First-principles data

With DFT (PBEsol), we obtain for NiSb$_2$ (Fm$\bar{3}$m) an average volume per atom of 21 Å³ per atom. Experiment gives NiSb2 (Pnnm) a volume of 20.95 Å³/atom (diffraction).

Calculations on BaSrAu4O4 (I-4m2) with MACE-MPA-0 (machine-learned potential) yield an average volume per atom of 18 Å³ per atom.

With DFT (PBEsol), we obtain for AlAs$_2$B (R3m) (biaxial ε$_∥$ = +1%, (0001) plane) an average volume per atom of 18 Å³ per atom.

Calculations on GaN (P4$_2$/mnm) with DFT (LDA) yield an average volume per atom of 12 Å³ per atom. Measurements on GaN (P63mc) find a volume of 11.52 Å³/atom (diffraction).

With r2SCAN-L, we obtain for RbBeBr2Cl (Cmc21) an average volume per atom of 29 Å³ per atom.

With DFT (PBEsol), we obtain for GaAlAs2 (P3m1) (+1% biaxial strain in the (0001) plane) an average volume per atom of 23 Å³ per atom.

Calculations on Ca$_2$Cu$_3$Si (R$\bar{3}$m) with DFT (LDA) yield an average volume per atom of 16 Å³ per atom.

Calculations on Ge$_4$TiW (F222) with hybrid DFT (HSE06) yield an average volume per atom of 15 Å³ per atom.